DFT results

LiCrO₂ (lithium chromium oxide) [C2/m] by PET-OMat-S (machine-learned potential) (remark: doubtful) => modulus of rigidity (Hill average) 69.49 GPa, polycrystalline Young's modulus (Hill) 175.2 GPa, Voigt-Reuss-Hill Poisson ratio ν_VRH 0.260, longitudinal sound velocity vl (polycrystalline) 7.226 km s⁻¹, polycrystalline transverse sound velocity 4.113 km s⁻¹, elastic-constant Debye temperature TD 649.8 K
rutile hafnia by optB88-vdW => modulus of rigidity (Hill average) 106.2 GPa, polycrystalline Young's modulus (Hill) 273.6 GPa, second-order elastic constant C11 274.3 GPa, second-order elastic constant C12 186.1 GPa, second-order elastic constant C13 144.5 GPa; vs measured: HfO2 (P21/c): shear modulus = 109.2 GPa (powder, sonic resonance at room temperature); HfO2 (monoclinic, P21/c): Young's modulus = 246 GPa (ceramic, 298 K)
NiCuAl₃ [P-3m1] by SevenNet-l3i5 (machine-learned potential) => modulus of rigidity (Hill average) 49.09 GPa, polycrystalline Young's modulus (Hill) 130.7 GPa, second-order elastic constant C11 198.7 GPa, second-order elastic constant C12 106.0 GPa, second-order elastic constant C13 80.21 GPa, second-order elastic constant C33 235.6 GPa
Pd4GeSi3 [Pm] by SevenNet-0 (machine-learned potential) (remark: doubtful: it relaxed to a cell whose proportions differ from the given one's by over 8%) => modulus of rigidity (Hill average) 26.90 GPa, polycrystalline Young's modulus (Hill) 75.53 GPa
Ta₅VC₆ [C2/m] by PET-OMat-S (machine-learned potential) => modulus of rigidity (Hill average) 169.9 GPa, polycrystalline Young's modulus (Hill) 430.5 GPa, Voigt-Reuss-Hill Poisson ratio ν_VRH 0.267, longitudinal sound velocity vl (polycrystalline) 6.410 km s⁻¹, polycrystalline transverse sound velocity 3.616 km s⁻¹, elastic-constant Debye temperature TD 539.4 K
Fe₃Rh₄In [Pmmm] by MACE-MPA-0 (machine-learned potential) => modulus of rigidity (Hill average) 56.14 GPa, polycrystalline Young's modulus (Hill) 153.3 GPa
Cu₂CdSnO₄ [C2/m] by MACE-MPA-0+D3(BJ) (machine-learned potential) => modulus of rigidity (Hill average) 29.49 GPa, polycrystalline Young's modulus (Hill) 80.56 GPa
Cu3Au-type TaIr₃ by MACE-MPA-0 (machine-learned potential) => modulus of rigidity (Hill average) 222.1 GPa, polycrystalline Young's modulus (Hill) 560.5 GPa, second-order elastic constant C11 637.5 GPa, second-order elastic constant C12 269.4 GPa, second-order elastic constant C44 251.8 GPa, Voigt-Reuss-Hill Poisson ratio ν_VRH 0.262
2H-Si₀.₅Ge₀.₅ by LDA => modulus of rigidity (Hill average) 61.90 GPa, polycrystalline Young's modulus (Hill) 149.8 GPa, energy per atom referenced to the Imm2 structure 22.38 meV atom⁻¹, Voigt-Reuss-Hill Poisson ratio ν_VRH 0.210, empirical-model Hv 9.348 GPa
TiPt₂IrSi₄ [Pm] by MACE-MPA-0 (machine-learned potential) => modulus of rigidity (Hill average) 63.83 GPa, polycrystalline Young's modulus (Hill) 170.6 GPa, Voigt-Reuss-Hill Poisson ratio ν_VRH 0.337, longitudinal sound velocity vl (polycrystalline) 5.038 km s⁻¹, polycrystalline transverse sound velocity 2.501 km s⁻¹, elastic-constant Debye temperature TD 338.0 K
Ge₅C₃ [P-43m] by GFN1-xTB (tight binding) => modulus of rigidity (Hill average) 67.15 GPa, polycrystalline Young's modulus (Hill) 169.9 GPa, second-order elastic constant C11 192.1 GPa, second-order elastic constant C12 84.88 GPa, second-order elastic constant C44 78.07 GPa, Voigt-Reuss-Hill Poisson ratio ν_VRH 0.265
PbSi3CGe3 [Pmm2] by GFN1-xTB (tight binding) => modulus of rigidity (Hill average) 37.95 GPa, polycrystalline Young's modulus (Hill) 98.62 GPa
In₂Al₄NP₅ [Cm] by PET-OMat-S (machine-learned potential) => modulus of rigidity (Hill average) 36.06 GPa, polycrystalline Young's modulus (Hill) 93.61 GPa, Voigt-Reuss-Hill Poisson ratio ν_VRH 0.298, empirical-model Hv 5.445 GPa, longitudinal sound velocity vl (polycrystalline) 6.073 km s⁻¹, polycrystalline transverse sound velocity 3.258 km s⁻¹
ordered Ta₀.₆Nb₀.₄Ru [P2/m] by PET-OMat-S (machine-learned potential) => modulus of rigidity (Hill average) 86.64 GPa, polycrystalline Young's modulus (Hill) 231.6 GPa, Voigt-Reuss-Hill Poisson ratio ν_VRH 0.336, longitudinal sound velocity vl (polycrystalline) 5.246 km s⁻¹, polycrystalline transverse sound velocity 2.606 km s⁻¹, elastic-constant Debye temperature TD 345.1 K
CaCdZn₆S₈ [P-42m] by SevenNet-0 (machine-learned potential) => modulus of rigidity (Hill average) 20.87 GPa, polycrystalline Young's modulus (Hill) 56.36 GPa, second-order elastic constant C11 81.97 GPa, second-order elastic constant C12 53.57 GPa, second-order elastic constant C13 53.24 GPa, second-order elastic constant C33 81.05 GPa
ordered Sc₀.₇₅In₀.₂₅N [C2/m] by PBEsol => modulus of rigidity (Hill average) 134.8 GPa, polycrystalline Young's modulus (Hill) 331.3 GPa, Voigt-Reuss-Hill Poisson ratio ν_VRH 0.229, longitudinal sound velocity vl (polycrystalline) 8.350 km s⁻¹, polycrystalline transverse sound velocity 4.953 km s⁻¹
ordered Si₀.₅Sn₀.₂₅Ge₀.₂₅ [P-4m2] by MACE-MPA-0 (machine-learned potential) => modulus of rigidity (Hill average) 29.95 GPa, polycrystalline Young's modulus (Hill) 78.66 GPa, second-order elastic constant C11 112.8 GPa, second-order elastic constant C12 40.37 GPa, second-order elastic constant C13 55.94 GPa, second-order elastic constant C33 101.6 GPa
FeRhGe [P-62m] by SevenNet-l3i5 (machine-learned potential) => modulus of rigidity (Hill average) 41.68 GPa, polycrystalline Young's modulus (Hill) 115.8 GPa, second-order elastic constant C11 242.0 GPa, second-order elastic constant C12 154.2 GPa, second-order elastic constant C13 157.6 GPa, second-order elastic constant C33 178.5 GPa
hexagonal lanthana [P-3m1] by r2SCAN => modulus of rigidity (Hill average) 39.57 GPa, polycrystalline Young's modulus (Hill) 107.2 GPa, second-order elastic constant C11 211.1 GPa, second-order elastic constant C12 129.6 GPa, second-order elastic constant C13 85.72 GPa
Li₂NiFeO₄ [I-4m2] by MACE-MPA-0 (machine-learned potential) => modulus of rigidity (Hill average) 74.33 GPa, polycrystalline Young's modulus (Hill) 183.6 GPa, second-order elastic constant C11 204.5 GPa, second-order elastic constant C12 82.71 GPa, second-order elastic constant C13 83.50 GPa, second-order elastic constant C33 144.2 GPa
Sc2AlN3 [P-3m1] by LDA => modulus of rigidity (Hill average) 164.3 GPa, polycrystalline Young's modulus (Hill) 399.6 GPa, second-order elastic constant C11 468.1 GPa, second-order elastic constant C12 129.1 GPa, second-order elastic constant C13 102.2 GPa
Hf₂SiN₄ [Imma] by PET-OMat-S (machine-learned potential) => modulus of rigidity (Hill average) 90.27 GPa, polycrystalline Young's modulus (Hill) 236.4 GPa, Voigt-Reuss-Hill Poisson ratio ν_VRH 0.309, longitudinal sound velocity vl (polycrystalline) 6.059 km s⁻¹, polycrystalline transverse sound velocity 3.182 km s⁻¹, elastic-constant Debye temperature TD 466.2 K
hexagonal close-packed ruthenium metal by GFN1-xTB (tight binding) => modulus of rigidity (Hill average) 145.7 GPa, polycrystalline Young's modulus (Hill) 356.6 GPa, second-order elastic constant C11 411.9 GPa, second-order elastic constant C12 114.0 GPa, second-order elastic constant C13 106.0 GPa, second-order elastic constant C33 464.9 GPa; vs measured: shear modulus = 176 GPa, Young's modulus = 414 GPa (hcp, 293 K, static), C11 = 576.3 GPa, C12 = 187.8 GPa (hcp, single crystal, 298 K, adiabatic), C13 = 168 GPa, C33 = 624.2 GPa (hcp, single crystal, 298 K)
Ca2SiO4 [P21/c] by PBEsol => modulus of rigidity (Hill average) 43.11 GPa, polycrystalline Young's modulus (Hill) 112.1 GPa, Voigt-Reuss-Hill Poisson ratio ν_VRH 0.300, longitudinal sound velocity vl (polycrystalline) 7.015 km s⁻¹, polycrystalline transverse sound velocity 3.749 km s⁻¹; vs measured: Ca2SiO4 (phase not stated): Young's modulus = 140 GPa